{"compound": "LaPt3Ga2", "space_group": "P6/mmm, hexagonal", "system": "+3% isotropic strain within the (0001) plane", "method": "r2SCAN", "mean atomic volume [A^3/atom]": 19.0}
{"compound": "Ta3WSi2", "space_group": "C2, monoclinic", "method": "SevenNet-l3i5 (machine-learned potential)", "mean atomic volume [A^3/atom]": 15.8}
{"compound": "cobalt distannide", "space_group": "I4/mcm, tetragonal", "method": "PET-OMat-S (machine-learned potential)", "mean atomic volume [A^3/atom]": 18.6, "experiment": "volume = 18.42 Å³/atom (diffraction)"}
{"compound": "ordered Al0.5In0.5N", "space_group": "Cm, monoclinic", "system": "+1.5% isotropic strain within the (001) plane", "method": "PBEsol", "mean atomic volume [A^3/atom]": 13.0}
{"compound": "GeHf2O6", "space_group": "C2, monoclinic", "method": "MACE-MPA-0 (machine-learned potential)", "remark": "without LO-TO splitting", "maximum zone-center phonon frequency (no LO-TO splitting) [cm-1]": 866}
{"compound": "SrTiSi2", "space_group": "Pmc21, orthorhombic", "method": "PET-OMAD-S (machine-learned potential)", "K0 [GPa]": 61}
{"compound": "InGa4As5", "space_group": "Imm2", "system": "+2% biaxial strain in the (001) plane", "method": "PET-OMat-S+D3(BJ) (machine-learned potential)", "mean atomic volume [A^3/atom]": 24.5}
{"compound": "BiSbSe2Te", "space_group": "R3m, rhombohedral", "method": "GW (G0W0@PBE)", "calculated energy gap [eV]": 0.57, "experiment": "BiSbSe2Te (alloy, R-3m): band gap = 0.16 eV (300 K, onset of infrared transmittance)"}
{"compound": "ZnSc2O4 spinel", "method": "PBEsol", "remark": "doubtful: it includes the strain energy of another functional's geometry", "enthalpy of formation [eV per atom]": -2.97}
{"compound": "MnIr3", "space_group": "P63/mmc, hexagonal", "method": "r2SCAN", "remark": "not the ground state", "magnetic moment [μB per atom]": 0.53}
{"compound": "AgSn", "space_group": "P-6m2", "system": "on the lattice of AgAl", "method": "PBEsol", "density of states within about 0.2 eV of the Fermi energy [states/eV per atom]": 0.332, "Fermi velocity averaged over the Fermi surface [10⁵ m/s]": 13.30}
{"compound": "ordered Cd0.5Hg0.5BeTe2", "space_group": "P3m1, trigonal", "method": "PBE", "enthalpy of formation [eV per atom]": -0.25}
{"compound": "Na2PtO6", "space_group": "R-3, rhombohedral", "system": "P = 6 GPa", "method": "PBE", "remark": "doubtful", "effective mass of electrons [m_e]": 1.38}
{"compound": "Ta4WC5", "space_group": "I4/m, tetragonal", "method": "PBEsol", "density of states within about 0.2 eV of the Fermi energy [states/eV per atom]": 0.347}
{"compound": "ScFeTe3", "space_group": "Pm-3m, cubic", "method": "LDA", "remark": "doubtful", "enthalpy of formation [eV per atom]": 0.10}
{"compound": "TaVO5", "space_group": "Pnma, orthorhombic", "system": "-1.2% isotropic strain within the (001) plane", "method": "PET-OMat-S+D3(BJ) (machine-learned potential)", "mean atomic volume [A^3/atom]": 16.7, "experiment": "unstrained TaVO5 (Pnma): volume = 16.19 Å³/atom (diffraction)"}
{"compound": "TlSbO3", "space_group": "R-3, rhombohedral", "method": "MACE-MPA-0 (machine-learned potential)", "mean atomic volume [A^3/atom]": 20.1, "experiment": "TlSbO3 (P6322): volume = 17.40 Å³/atom (diffraction)"}
{"compound": "lutetium chloride", "system": "2D sheet", "method": "PW91", "E_vac − E_CBM [eV]": 2.98}
{"compound": "ordered AlSe0.5S0.5", "space_group": "P-6m2, hexagonal", "method": "r²SCAN+rVV10", "mean atomic volume [A^3/atom]": 23.4}
{"compound": "CsRbSnBr6", "space_group": "F-43m, cubic", "method": "PBE", "mass density [g/cm³]": 3.940, "average nearest-neighbor distance ⟨dNN⟩ [angstrom]": 2.940, "lattice constant a [angstrom]": 11.12, "mean distance between the Br site and its first-shell neighbors [angstrom]": 2.656}
{"compound": "SbB7N8", "space_group": "Cm, monoclinic", "system": "uniaxial strain ∥ [010]: -1.5%", "method": "GFN1-xTB (tight binding)", "mean atomic volume [A^3/atom]": 10.9}
{"compound": "β-molybdenum disilicide", "method": "SCAN", "mean atomic volume [A^3/atom]": 13.3, "experiment": "MoSi2 (I4/mmm): volume = 13.42 Å³/atom (diffraction)"}
{"compound": "Hf2ZrSe6", "system": "sheet", "method": "HSE06@PBE", "calculated minimum direct band gap [eV]": 1.444}
{"compound": "Ni2In-type dicobalt germanide", "method": "SCAN", "remark": "doubtful: it includes the strain energy of another functional's geometry", "enthalpy of formation [eV per atom]": 0.01}
{"compound": "HgGaSn2O6", "space_group": "R3, rhombohedral", "system": "(0001)-plane biaxial strain: +3%, cell clamped out of plane", "method": "PBEsol", "density of states within about 0.2 eV of the Fermi energy [states/eV per atom]": 0.108, "ΔE vs. the undeformed cell [meV atom⁻¹]": 24.67, "⟨σ∥⟩ (tension positive) [GPa]": 10.32}
{"compound": "Mg7ZnO8", "space_group": "P2/m", "system": "+3.6% shear strain between [100] and [010]", "method": "PET-OMat-S (machine-learned potential)", "ΔE vs. the undeformed cell [meV atom⁻¹]": 4.471, "τ_shear [GPa]": 4.132}
{"compound": "MnFe2Ni9", "space_group": "P-3m1, trigonal", "system": "+1.5% isotropic strain within the (0001) plane", "method": "SevenNet-0 (machine-learned potential)", "mean atomic volume [A^3/atom]": 11.3}
{"compound": "Nd2PtO4", "space_group": "Cmmm, orthorhombic", "system": "with the lattice vectors of Nd2NiO4", "method": "r2SCAN", "magnetic moment [μB per atom]": 0.03}
{"compound": "TiTaNbN3", "space_group": "Imm2", "system": "+3.6% biaxial strain in the (010) plane", "method": "SevenNet-0 (machine-learned potential)", "mean atomic volume [A^3/atom]": 11.0}
{"compound": "lithium iridate", "space_group": "C2/m, monoclinic", "system": "uniaxial strain ∥ [001]: +1%", "method": "HSE06@PBE", "largest local spin magnetic moment μ_spin [Bohr magnetons]": 0.554, "experiment": "Li2IrO3 (Fddd): ordered moment = 0.47 μB (for Ir, for a moment that rotates on an ellipse, at 5.6 K, by neutron diffraction, on a powder)"}
{"compound": "Ac2ZnSn", "space_group": "Fm-3m, cubic", "method": "PBEsol", "wavenumber of the lowest-lying optical phonon at the Brillouin zone centre (negative if imaginary) [cm-1]": 84.62}
{"compound": "Mo2CoAl", "space_group": "F-43m, cubic", "system": "with the lattice vectors of Cr2CoAl", "method": "LDA", "Fermi velocity averaged over the Fermi surface [10⁵ m/s]": 3.090, "largest local spin magnetic moment μ_spin [Bohr magnetons]": 0.000}